Relaxed structures from a DFT study of 3C-SiC (F-43m) with Mg on 3.12% of the C sites (1.5×10²¹ cm⁻³); periodic array of neutral dopants, at the undoped r2SCAN lattice

They can include metastable forms, forms that only their symmetry keeps from distorting, and reference structures, such as a clean host or a free molecule. Many lattices were held, and may come from another functional.

A doped cell (31 C, 1 Mg and 32 Si atoms, net moment 2 μB), relaxed in r2SCAN on the undoped crystal's lattice:
64
Lattice="8.7134 0 0 0 8.7134 0 0 0 8.7134" pbc="T T T"
Si 4.372 0.006 0.006
Si 2.189 2.189 0.006
Si 6.525 2.192 0.004
Si 0.01 4.348 0.01
Si 4.375 4.342 0.004
Si 6.531 6.541 0.01
Si 8.627 0.127 0.127
Si 2.309 6.444 0.126
C 1.112 1.123 1.123
C 5.451 1.093 1.093
C 3.276 3.269 1.093
C 7.627 3.261 1.087
C 1.097 5.416 1.124
C 5.444 5.445 1.086
C 3.306 7.643 1.123
C 7.599 7.628 1.123
Si 2.189 0.006 2.189
Si 6.525 0.004 2.192
Si 0 2.191 2.191
Si 4.36 2.178 2.178
Si 2.186 4.342 2.192
Si 6.533 4.351 2.157
Si 0 6.531 2.17
Si 4.373 6.53 2.19
C 7.62 5.437 3.207
C 3.276 1.093 3.269
C 7.627 1.087 3.261
C 1.095 3.262 3.262
C 5.448 3.265 3.265
C 3.269 5.444 3.261
C 1.092 7.623 3.266
C 5.445 7.626 3.262
Si 0.01 0.01 4.348
Si 4.375 0.004 4.342
Si 2.186 2.192 4.342
Si 8.679 4.323 4.323
Si 2.193 6.541 4.348
Si 6.505 6.498 4.323
Si 6.533 2.157 4.351
Si 4.34 4.351 4.351
C 1.097 1.124 5.416
C 5.444 1.086 5.445
C 7.62 3.207 5.437
C 3.269 3.261 5.444
C 1.133 5.437 5.437
C 5.39 5.437 5.437
C 3.306 7.628 5.416
C 7.618 7.664 5.435
Si 8.115 5.933 5.933
Si 2.309 0.126 6.444
Si 6.531 0.01 6.541
Si 0 2.17 6.531
Si 4.373 2.19 6.53
Si 2.193 4.348 6.541
Si 6.505 4.323 6.498
Si 4.352 6.531 6.531
Mg 0.695 7.226 7.226
C 3.306 1.123 7.643
C 7.599 1.123 7.628
C 1.092 3.266 7.623
C 5.445 3.262 7.626
C 3.306 5.416 7.628
C 5.448 7.623 7.623
C 7.618 5.435 7.664

A doped cell (31 C, 1 Mg and 32 Si atoms, net moment 2.3 μB), relaxed in r2SCAN on the undoped crystal's lattice:
64
Lattice="8.7134 0 0 0 8.7134 0 0 0 8.7134" pbc="T T T"
Si 4.368 0.006 0.006
Si 2.184 2.19 0.006
Si 6.509 2.204 0.005
Si 4.382 4.331 0.005
Si 8.708 4.345 0.006
Si 6.524 6.529 0.006
Si 8.476 0.237 0.237
Si 2.416 6.298 0.237
C 1.106 1.146 1.146
C 5.445 1.094 1.094
C 3.272 3.267 1.094
C 7.619 3.268 1.094
C 1.072 5.389 1.146
C 5.447 5.441 1.094
C 3.324 7.641 1.146
C 7.568 7.607 1.146
Si 2.184 0.006 2.19
Si 6.509 0.005 2.204
Si 4.357 2.179 2.179
Si 8.708 2.204 2.204
Si 2.183 4.331 2.204
Si 6.535 4.356 2.179
Si 4.382 6.53 2.204
Si 8.708 6.529 2.19
C 3.272 1.094 3.267
C 7.619 1.094 3.268
C 1.089 3.268 3.268
C 5.446 3.268 3.268
C 3.272 5.441 3.268
C 7.619 5.441 3.267
C 1.089 7.624 3.268
C 5.446 7.624 3.268
Si 4.382 0.005 4.331
Si 8.708 0.006 4.345
Si 2.183 2.204 4.331
Si 8.708 4.331 4.331
Si 2.184 6.529 4.345
Si 6.509 6.53 4.331
Si 6.535 2.179 4.356
Si 4.357 4.356 4.356
C 1.072 1.146 5.389
C 5.447 1.094 5.441
C 3.272 3.268 5.441
C 7.619 3.267 5.441
C 1.106 5.389 5.389
C 5.445 5.441 5.441
C 3.324 7.607 5.389
C 7.568 7.641 5.389
Si 2.416 0.237 6.298
Si 8.476 6.298 6.298
Si 6.524 0.006 6.529
Si 4.382 2.204 6.53
Si 8.708 2.19 6.529
Si 2.184 4.345 6.529
Si 6.509 4.331 6.53
Si 4.368 6.529 6.529
C 3.324 1.146 7.641
C 7.568 1.146 7.607
C 1.089 3.268 7.624
C 5.446 3.268 7.624
C 3.324 5.389 7.607
C 7.568 5.389 7.641
Mg 1.089 7.624 7.624
C 5.446 7.624 7.624

A doped cell (31 C, 1 Mg and 32 Si atoms), relaxed in r2SCAN on the undoped crystal's lattice:
64
Lattice="8.7134 0 0 0 8.7134 0 0 0 8.7134" pbc="T T T"
Si 4.371 0.01 0.033
Si 2.194 2.188 0.014
Si 6.535 2.18 0.023
Si 8.705 4.344 0.033
Si 6.526 6.521 0.014
Si 0.031 8.684 0.354
C 1.053 5.497 1.037
C 3.217 7.661 1.037
C 5.458 1.095 1.112
C 3.265 3.291 1.085
C 7.619 3.256 1.112
C 5.424 5.45 1.085
C 1.123 1.17 1.198
C 7.544 7.591 1.198
Si 2.161 4.402 2.132
Si 4.312 6.553 2.132
Si 2.213 0.009 2.191
Si 0.004 2.211 2.217
Si 4.355 2.196 2.176
Si 6.518 4.359 2.176
Si 8.705 6.501 2.191
Si 6.503 8.711 2.217
C 3.265 5.45 3.244
C 3.292 1.095 3.278
C 7.629 1.086 3.282
C 1.103 3.272 3.262
C 5.451 3.263 3.271
C 7.619 5.422 3.278
C 1.103 7.611 3.26
C 5.442 7.612 3.262
Si 0.004 4.318 4.324
Si 4.356 4.359 4.338
Si 2.194 6.521 4.346
Si 0.019 8.696 4.304
Si 4.397 8.711 4.323
Si 2.203 2.179 4.355
Si 6.542 2.173 4.362
Si 6.535 6.511 4.355
C 5.462 1.086 5.449
C 3.292 3.256 5.439
C 7.628 3.252 5.449
C 1.123 5.337 5.364
C 5.458 5.422 5.439
C 3.378 7.591 5.364
C 1.131 1.066 5.468
C 7.648 7.584 5.468
Si 4.397 2.211 6.537
Si 2.213 4.344 6.525
Si 6.503 4.318 6.537
Si 4.37 6.501 6.525
Si 0.018 2.231 6.552
Si 0.03 6.181 6.564
Si 2.534 8.683 6.565
Si 6.483 8.696 6.552
Mg 0.297 8.417 6.831
C 1.103 3.275 7.637
C 5.442 3.272 7.636
C 3.218 5.497 7.586
C 5.44 7.611 7.637
C 7.647 1.067 7.664
C 3.378 1.17 7.657
C 7.544 5.336 7.657
Si 1.901 6.814 8.434
Si 4.313 4.402 8.695
